## Ba3Sc4O9 [R-3]
DFT (r2SCAN) results
ε_inf: 4.33
ε_ion: 21.3
n: 2.08
Δn: 0.055
sub-gap reflectivity R: 0.123
electronic polarizability: 28.9 Å³ per formula unit

## Cd4Be3Si3O12Te [P-43n]
DFT (r2SCAN) results
ε_inf: 3.40
ε_ion: 4.63
n: 1.84
Δn: 0.000
sub-gap reflectivity R: 0.088
electronic polarizability: 33.7 Å³ per formula unit

## Bi₆Ca₄O₁₃ [Amm2]
DFT (r2SCAN) results
ε_inf: 4.98
ε_ion: 23.9
n: 2.23
Δn: 0.210
sub-gap reflectivity R: 0.145
electronic polarizability: 51.1 Å³ per formula unit

## bradleyite (Na₃MgCO₇P)
DFT (r2SCAN) results
ε_inf: 2.34
ε_ion: 4.10
n: 1.53
Δn: 0.065
sub-gap reflectivity R: 0.044
electronic polarizability: 11.0 Å³ per formula unit
experiment: refractive index = 1.525 (bradleyite, at 589 nm)

## SrSi₇N₁₀ [Pc]
DFT (r2SCAN) results
ε_inf: 3.94
ε_ion: 11.3
n: 1.98
Δn: 0.018
sub-gap reflectivity R: 0.109
electronic polarizability: 25.1 Å³ per formula unit

## YAlO₃ (yttrium orthoaluminate) [Imma]
hybrid DFT (HSE06) results
ε_inf: 3.79
n: 1.95
Δn: 0.055
sub-gap reflectivity R: 0.103
electronic polarizability: 5.82 Å³ per formula unit
experiment: YAlO3 (Pnma): size of the birefringence = 0.017 (single crystal, at 589 nm); YAlO3 (orthorhombic distorted perovskite (Pbnm), Pnma): electronic permittivity = 3.7 (single crystal, along c, 300 K, spectroscopic ellipsometry); YAlO3 (orthorhombic, Pnma): refractive index = 1.938 (single crystal, at 589 nm, birefringent)

## AlYCO [P6₃mc]
DFT (r2SCAN) results
ε_inf: 6.73
ε_ion: 10.7
n: 2.59
Δn: 0.344
sub-gap reflectivity R: 0.197
electronic polarizability: 8.39 Å³ per formula unit

## tetragonal Cu₃YBa₂O₆ [P4/mmm]
PBEsol+U results
ε_inf: 6.16
ε_ion: 11.5
n: 2.48
Δn: 0.419
sub-gap reflectivity R: 0.181
electronic polarizability: 26.2 Å³ per formula unit

## NaUO3 [Pnma]
r²SCAN+U and HSE06 results
ε_inf: 4.15
ε_ion: 13.2
n: 2.04
Δn: 0.014
sub-gap reflectivity R: 0.116
electronic polarizability: 8.63 Å³ per formula unit

## CsZr₂As₃O₁₂ [R-3c]
hybrid DFT (HSE06) results
ε_inf: 2.97
n: 1.72
Δn: 0.045
sub-gap reflectivity R: 0.071
electronic polarizability: 28.1 Å³ per formula unit

## Cr₃ScMg₂Se₈ [R-3m]
hybrid DFT (HSE06) results
ε_inf: 7.37
n: 2.71
Δn: 0.099
sub-gap reflectivity R: 0.213
electronic polarizability: 51.6 Å³ per formula unit

## GeI₂ (germanium diiodide) [P6₃mc]
r²SCAN and r²SCAN+rVV10 results
ε_inf: 7.26
ε_ion: 32.5
n: 2.69
Δn: 0.582
sub-gap reflectivity R: 0.210
electronic polarizability: 17.2 Å³ per formula unit

## WBa₂O₅ [Pnma]
DFT (r2SCAN) results
ε_inf: 4.22
n: 2.05
Δn: 0.081
sub-gap reflectivity R: 0.119
electronic polarizability: 15.2 Å³ per formula unit
maximum polar LO phonon wavenumber: 846 cm⁻¹

## SiPO₅H [C2/c]
hybrid DFT (HSE06) results
ε_inf: 2.74
n: 1.66
Δn: 0.032
sub-gap reflectivity R: 0.061
electronic polarizability: 6.19 Å³ per formula unit

## ScCrB₂O₆ [R-3]
r²SCAN+U and HSE06 results
ε_inf: 3.70
ε_ion: 6.64
n: 1.92
Δn: 0.093
sub-gap reflectivity R: 0.100
electronic polarizability: 10.6 Å³ per formula unit

## Ba₂PN₃ [P-1]
hybrid DFT (HSE06) results
ε_inf: 4.83
n: 2.20
Δn: 0.191
sub-gap reflectivity R: 0.140
electronic polarizability: 13.8 Å³ per formula unit

## LaAgMo₂O₈ (silver lanthanum molybdate) [I-4]
hybrid DFT (HSE06) results
ε_inf: 4.11
n: 2.03
Δn: 0.024
sub-gap reflectivity R: 0.115
electronic polarizability: 20.3 Å³ per formula unit

## Heusler SnTiRu₂
hybrid DFT (HSE06) results
ε_inf: 24.0
n: 4.90
Δn: 0.000
sub-gap reflectivity R: 0.437
electronic polarizability: 12.9 Å³ per formula unit

## Ga₂BiBO₆ [C2/c]
hybrid DFT (HSE06) results
ε_inf: 3.89
n: 1.97
Δn: 0.089
sub-gap reflectivity R: 0.107
electronic polarizability: 14.1 Å³ per formula unit

## Ruddlesden-Popper Mn₂K₃F₇
hybrid DFT (HSE06) results
ε_inf: 2.07
n: 1.44
Δn: 0.006
sub-gap reflectivity R: 0.032
electronic polarizability: 11.9 Å³ per formula unit

## Ba3ScIrO6 [R-3c]
hybrid DFT (HSE06) results
ε_inf: 4.49
n: 2.12
Δn: 0.148
sub-gap reflectivity R: 0.129
electronic polarizability: 21.8 Å³ per formula unit

## Y₂O₂(SO₄) (yttrium oxysulfate) [C2/c]
hybrid DFT (HSE06) results
ε_inf: 3.37
n: 1.84
Δn: 0.073
sub-gap reflectivity R: 0.087
electronic polarizability: 11.2 Å³ per formula unit

## Ba₆Te₃Se₂S [C2/m]
hybrid DFT (HSE06) results
ε_inf: 4.95
n: 2.23
Δn: 0.007
sub-gap reflectivity R: 0.144
electronic polarizability: 63.3 Å³ per formula unit

## Sr₂YTaO₆ (strontium yttrium tantalate) [P2₁/c]
DFT (r2SCAN) results
ε_inf: 4.04
ε_ion: 22.3
n: 2.01
Δn: 0.010
sub-gap reflectivity R: 0.113
electronic polarizability: 16.9 Å³ per formula unit